Within HISS, orthorhombic tridymite (silica) (No. 20) (biaxially strained by -2% in the (100) plane) is found to have a calculated smallest valence-to-conduction band gap at the same k-point of 8.557 eV. Experiment gives unstrained SiO2 (P42/mnm) an optical gap of 8.75 eV (single crystal, 290 K, optical absorption threshold).
Within r2SCAN meta-GGA, NaKCl₂ (No. 166) is found to have a calculated smallest valence-to-conduction band gap at the same k-point of 5.831 eV.